LDA+U gives triclinic C₁₀H₁₀FeN₄O₁₀ [#2] (external pressure of 1.5 GPa) a volume of 8.2 Å³ per atom. Experiment gives C10H10FeN4O10 (P-1) at ambient pressure a volume of 10.39 Å³/atom (298 K, diffraction).

r2SCAN predicts that CrMo3 [Fm-3m] (at 5 GPa) (remark: doubtful) has a mean Fermi velocity of 3.754 10⁵ m/s.